{"formula": "orthorhombic KCuPuSe3", "sg": "#63", "xc": "r²SCAN+rVV10", "volume per atom [Å³/atom]": 25.8}
{"formula": "orthorhombic Li2SrUCl8", "sg": "#65", "xc": "r²SCAN+U", "volume per atom [Å³/atom]": 27.7}
{"formula": "hexagonal YScRh", "sg": "#189", "xc": "r²SCAN", "volume per atom [Å³/atom]": 21.9}
{"formula": "monoclinic Ca4GeBr4", "sg": "#12", "xc": "r²SCAN+rVV10", "volume per atom [Å³/atom]": 30.1}
{"formula": "cubic Na3PS4", "lab value": "Na3PS4 (P-421c): volume 21.44 Å³/atom (300 K, diffraction)", "xc": "r²SCAN", "volume per atom [Å³/atom]": 21.2}
{"formula": "Ba5Cd2Sb5F", "sg": "Cmcm", "lab value": "volume 33.53 Å³/atom (120 K, diffraction)", "xc": "r²SCAN+rVV10", "volume per atom [Å³/atom]": 33.9}
{"formula": "tetragonal Sc4FeRu3", "sg": "#139", "xc": "r²SCAN", "volume per atom [Å³/atom]": 16.5}
{"formula": "monoclinic C10H8Br2CuN2", "sg": "#15", "lab value": "volume 11.72 Å³/atom (120 K, diffraction)", "xc": "r²SCAN+rVV10", "volume per atom [Å³/atom]": 11.3}
{"formula": "orthorhombic Pr2Sm2O4Se3", "sg": "#38", "xc": "r²SCAN", "volume per atom [Å³/atom]": 19.9}
{"formula": "monoclinic C8H18Cu2I2N2", "sg": "#14", "lab value": "volume 11.05 Å³/atom (100 K, diffraction)", "xc": "r²SCAN+rVV10", "volume per atom [Å³/atom]": 10.6}
{"formula": "MgAu3Al", "sg": "Pmmm", "xc": "r²SCAN", "volume per atom [Å³/atom]": 18.1}
{"formula": "triclinic Li2PbMoCl8", "sg": "#2", "xc": "r²SCAN+U+rVV10", "volume per atom [Å³/atom]": 24.6}